DFT results

Compound	Space group	Case	Theory	Remark	Result	experiment
In₂CS	R3m	-	revPBE+D3(BJ)	-	atomic volume 20.8 Å³/atom	-
MgZnSiO₄	Imma	-	PBEsol	-	atomic volume 9.6 Å³/atom	-
alpha-CsCl	Pm-3m	-	PBE	-	orientationally averaged effective hole mass (harmonic average) 1.295 mₑ	-
Pb4SnSe5	I4/mmm	(100) surface, 8.6 Å film	PBEsol	-	electron affinity (EA) 3.75 eV	-
CsBSe₃	P2₁/c	-	PBE0@PBE	-	calculated smallest direct gap 3.427 eV	-
AlBN2	P3m1	neutral N vacancy (next to 1 B), under -1% of biaxial strain in the (0001) plane, 36-atom cell	r2SCAN	-	calculated widest band gap in the vicinity of the Fermi level 2.584 eV; calculated energy separation between the highest filled and lowest empty states 1.303 eV	-
BiSbSe3	R3m	-	HSEsol	-	calculated smallest direct gap 0.479 eV	-
Ca₃Zr₃Sn₂C₂	P4̄m2	neutral zirconium vacancy (VZr) (site 1 of 2), supercell size: 30 atoms	PBEsol	-	density of states within about 0.4 eV of the Fermi energy 0.315 states/eV per atom	-
CsTlClI	P4mm	selenium replacing chlorine (SeCl), 25% Se-doped	PBE	-	length of lattice vector a 4.964 Å; lattice constant c 7.816 Å; lattice volume change on a per-atom basis -0.127 %	-
Ta3MoS8	Cm	-	LDA	-	density of states within about 0.4 eV of the Fermi energy 0.514 states/eV per atom	-
hcp Zr	-	(112̄0) facet, slab thickness = 6.4 Å	BLYP	doubtful: it includes the strain energy of another functional's geometry	γ_surf 1.23 J m⁻²	Zr (α (hcp), P63/mmc): mean surface energy = 1.9 J/m²
bcc Mo	-	(111) facet, slab thickness = 6.3 Å	revPBE	-	density of states within about 0.2 eV of the Fermi energy 1.056 states/eV per atom	-
ordered Ga₀.₇₅Al₀.₂₅As	Cm	-	HSE06@PBE	-	calculated bandgap 1.06 eV	Ga0.75Al0.25As (alloy, F-43m): band gap = 1.81 eV (film, 300 K, direct, reflectivity)
ordered Fe₃NiAs₁.₅P₀.₅	Pm	-	PBEsol	-	ΔEf -0.27 eV per atom	-
ordered Mg₀.₇₅Zn₀.₂₅O	R3̄m	(112̄0) facet, slab thickness = 6.0 Å	HSE06+D3(BJ)-ATM	-	calculated smallest direct gap 2.895 eV	-
BaZrAl₄SiGe₃	Pm	-	MACE-MPA-0 (machine-learned potential)	-	polycrystalline shear wave velocity 2.524 km/s; θD^el 301.4 K	-
Mn₃Ir	P6₃/mmc	(101̄0) facet, slab thickness = 8.9 Å	PBE	doubtful	work function 4.85 eV	-
ordered BiSbS₁.₅Te₁.₅	Cm	(010) facet, slab thickness = 4.1 Å	PBE	doubtful: it includes the strain energy of another functional's geometry	γ_surf 0.24 J m⁻²	-
alpha-SnO	P4/nmm	sheet, 1 layer	LDA	-	ΔEf -1.28 eV per atom	-
WSnS₃Se	-	2D form	r2SCAN	-	density of states within about 0.4 eV of the Fermi energy 0.291 states/eV per atom	-
NiAs-type LaI	-	(112̄0) facet, slab thickness = 6.0 Å	r2SCAN+rVV10	-	work function 2.47 eV	-
ordered AlP₀.₂As₀.₈	R3m	(112̄0) facet, slab thickness = 4.0 Å	PBEsol	-	γ_surf 0.69 J m⁻²	-
InGa₃Al₂N₆	Cm	-	r2SCAN	-	length of lattice vector a 11.85 Å; lattice constant b 3.208 Å; lattice constant c 7.645 Å	-
lonsdaleite (C)	P6₃/mmc	(0001) facet, 8.3 Å slab, dangling bonds saturated with H	PBEsol	-	surface formation energy with respect to the bulk and H₂ molecules -0.978 J m⁻²	-
ordered In₀.₅Al₀.₅Bi	R3̄m	(112̄0) facet, slab thickness = 8.5 Å	PBE	-	γ_surf 0.34 J m⁻²	-
Ti₂CN	R3̄m	(112̄0) facet, slab thickness = 4.5 Å	PBEsol	-	γ_surf 3.64 J m⁻²	-
Fe₂AlB₂	Cmmm	-	PET-OMat-S (machine-learned potential)	-	atomic volume 9.0 Å³/atom	volume = 9.28 Å³/atom (diffraction)
WSTe	R3m	2D form, number of layers: 1	PBE+D3(BJ)	-	ΔEf -0.31 eV per atom	-
ordered TaAs₀.₅P₀.₅	Imm2	(100) facet, slab thickness = 10.1 Å	r2SCAN	-	density of states within about 0.2 eV of the Fermi energy 0.359 states/eV per atom	-
WMo2S3Se3	Cm	sheet, 2 layers	r2SCAN+rVV10	-	calculated bandgap 0.95 eV	-
Au	-	(111) surface slab, thickness: approx. 12 Å	PW91	-	density of states within about 0.2 eV of the Fermi energy 0.293 states/eV per atom	-
4H-ZnS	-	(101̄0) facet, slab thickness = 6.7 Å	Stillinger-Weber (force field)	-	γ_surf 1.03 J m⁻²	-